With rev-vdW-DF2, we obtain for LuSc2N in R-3m a theoretical band-gap energy of 0.00 eV. Calculations on KSbTe₂ in P4mm with SCAN yield a theoretical band-gap energy of 0.18 eV. With N12, we obtain for SrCaBi2O6 in R3 a theoretical band-gap energy of 1.95 eV. With rSCAN, we obtain for SnAu₂Mg in P4/mmm a theoretical band-gap energy of 0.00 eV. With HISS, we obtain for PtNiCr₂N in P4/mmm a theoretical band-gap energy of 0.00 eV. With DFT-HSE06, we obtain for BaSrAgBi in F-43m (+4.5% biaxial strain in the (111) plane, other dimensions held) a theoretical band-gap energy of 0.26 eV. Calculations on CuPdLaCa in F4̄3m with DFT-HSE06 yield a theoretical band-gap energy of 0.00 eV. Calculations on ordered Mg₀.₅Zn₀.₅Se₀.₇₅Te₀.₂₅ in C2 (in the Cd₂Zn₂Se₃Te lattice) with DFT-r2SCAN yield a theoretical band-gap energy of 2.22 eV. With DFT-HSE06, we obtain for Rh₂Ta in Cmmm (+0.8% equibiaxial strain in (001)) a theoretical band-gap energy of 0.00 eV. Calculations on Cd2Zn2SSe3 in Amm2 with DFT-PBEsol yield a theoretical band-gap energy of 0.80 eV. With HSEsol, we obtain for Li₂BeCl₄ in I4̄2m a theoretical band-gap energy of 7.54 eV. With HSE06+D3, we obtain for carbon dioxide in Pnma (at 1 GPa) a theoretical band-gap energy of 8.46 eV. With DFT-HSE06, we obtain for LaZn4Si3 in P4/mmm a theoretical band-gap energy of 0.00 eV. With DFT-HSE06, we obtain for Cs2RbTlCl4 in I4/mmm (-1% uniaxial strain along [001]) a theoretical band-gap energy of 4.96 eV. Experiment gives unstrained MgSe (zinc blende, F-43m) a band gap of 4.05 eV (300 K). With DFT-HSE06, we obtain for rock-salt magnesium selenide (shear strain of +3.6% between the [110] and [001] directions) a theoretical band-gap energy of 2.46 eV. In the lab, BaS2 (C2/c) shows a band gap of 2.7 eV (film, 295 K, optical transmission). Calculations on barium disulfide in Immm (+1.2% equibiaxial strain in (010)) with GAM yield a theoretical band-gap energy of 1.37 eV. In experiments on unstrained HgTe (F-43m), the band gap is 0 eV (a semimetal, at an unstated temperature). With r2SCAN+rVV10, we obtain for mercury(II) telluride in P4₂/mnm (under biaxial strain of +1.5% in the (001) plane, other dimensions fixed) a theoretical band-gap energy of 0.00 eV. Calculations on CdKCl₂Br in P4/mmm with DFT-HSE06 yield a theoretical band-gap energy of 2.67 eV. With DFT-r2SCAN, we obtain for BiSb₃O₈ in C2 (+1% equibiaxial strain in (001)) a theoretical band-gap energy of 3.01 eV. Calculations on NbRbCl₆ in R3̄ (at 8 GPa) with optB88-vdW yield a theoretical band-gap energy of 1.70 eV. Calculations on magnesium carbodiimide in R3̄m (+2% equibiaxial strain in (112̄0)) with DFT-HSE06 yield a theoretical band-gap energy of 4.85 eV. In experiments on GeO2 (rutile, P42/mnm), the band gap is 4.68 eV (10 K, optical absorption). With DD-r2SCANH, we obtain for α-PbO2-type germanium oxide a theoretical band-gap energy of 5.26 eV. With DFT-HSE06, we obtain for Cs2GeF2Cl4 in I4/mmm (at 2 GPa) a theoretical band-gap energy of 4.27 eV. Experimentally, BaSbO3 (breathing-distorted cubic perovskite, Fm-3m) has a smallest direct gap of 2.54 eV (powder, 300 K, diffuse reflectance spectroscopy). Calculations on BaSbO₃ in R3̄ with DFT-HSE06 yield a theoretical band-gap energy of 1.65 eV. Calculations on LaLuCu2O2Te2 in P4mm (on the lattice of LaLuCu2O2Se2) with TASK yield a theoretical band-gap energy of 1.85 eV. Calculations on SnLiN in P6₃mc (in the LiGeN lattice) with DFT-HSE06 yield a theoretical band-gap energy of 0.82 eV. Calculations on TiSiO4 in I-4 with DFT-HSE06 yield a theoretical band-gap energy of 5.88 eV. As measured, Hf0.5Ti0.5O2 (orthorhombic, Pbcn) has an optical gap of 3.42 eV (film, annealed, indirect allowed transition, XPS Hf:Ti 0.38:0.62, optical absorption). With DFT (LDA), we obtain for ordered Hf₀.₅Ti₀.₅O₂ in I4₁/amd a theoretical band-gap energy of 3.63 eV. Calculations on Al₃Ga₄PAs₆ in R3m with DFT-HSE06 yield a theoretical band-gap energy of 1.78 eV. With r2SCAN-L, we obtain for Al₃IrTi in P3m1 a theoretical band-gap energy of 0.00 eV. With DFT-HSE06, we obtain for TaPd2Al in P4/mmm (+2% biaxial strain in the (001) plane, other dimensions held) a theoretical band-gap energy of 0.00 eV. Calculations on TiAg₂Cl₆ in R3̄ with DFT-r2SCAN yield a theoretical band-gap energy of 1.67 eV.